How well do first-principles methods describe C10H14MgN4O8 (P-1)?

Volume. Calculations give 9.132 Å³/atom with PET-MAD-S 1.6+D3(BJ) (machine-learned potential), 9.122 Å³/atom with r2SCAN+D3(BJ), 9.276 Å³/atom with rVV10, 9.01 Å³/atom with r2SCAN+rVV10, 9.232 Å³/atom with HSE06+D3 and 9.14 Å³/atom with SevenNet-l3i5+D3(BJ) (machine-learned potential). Experiment gives 9.69 Å³/atom (293 K, diffraction).